Q: What does SevenNet-l3i5 (machine-learned potential) give for magnesium lead oxide (Mg2PbO4) [Fd-3m]?
A: The heat of formation is -1.9 eV atom⁻¹.

Task: estimate the DFT (PBE) result for indium aluminum oxide (InAlO3) [Cc].
Answer: heat of formation -2.2 eV atom⁻¹

Q: What does SCAN give for ScAl3O6 [Cm]?
A: The heat of formation is -3.4 eV atom⁻¹.

Task: estimate the DFT (PBEsol) result for AuCdSn8 [C222].
Answer: heat of formation 0.0 eV atom⁻¹

When Ti2N (P42/mnm) is measured, the formation enthalpy is -397.4 kJ/mol (handbook value quoted as experimental).
Q: What does SevenNet-0 (machine-learned potential) give for delta′-Ti2N [I4_1/amd]?
A: The heat of formation is -1.4 eV atom⁻¹.

Q: What does DFT-LDA give for yttrium scandium indium nitride (YScInN3) [I4mm] (remark: doubtful: it includes the strain energy of another functional's geometry)?
A: The heat of formation is -1.5 eV atom⁻¹.

Q: What does r²SCAN+rVV10 give for a 2D form of Cl1 Ge1 P1 Sn1 [Pmn2_1] (1 monolayer) (remark: doubtful: it includes the strain energy of another functional's geometry)?
A: The heat of formation is -0.3 eV atom⁻¹.

Q: What does r²SCAN+D3(BJ) give for InAlAsP [Pmn21] (remark: doubtful: it includes the strain energy of another functional's geometry)?
A: The heat of formation is -0.5 eV atom⁻¹.

Q: What does DFT-LDA give for O4 Si1 Sn1 [P-42_1m]?
A: The heat of formation is -2.4 eV atom⁻¹.

When CaBr2 (Pnnm) is measured, the formation enthalpy is -682.8 kJ/mol, or -2.359 eV/atom.
Task: estimate the DFT (PBEsol) result for orthorhombic CaBr2.
Answer: heat of formation -2.2 eV atom⁻¹

Q: What does DFT (PBEsol) give for hafnium tin oxide (HfSnO4) [I4_1/amd]?
A: The heat of formation is -2.5 eV atom⁻¹.

Task: estimate the optB88-vdW result for a sheet of Ga3P3H2 [R3m] (1 layer) (remark: doubtful: it includes the strain energy of another functional's geometry).
Answer: heat of formation -0.2 eV atom⁻¹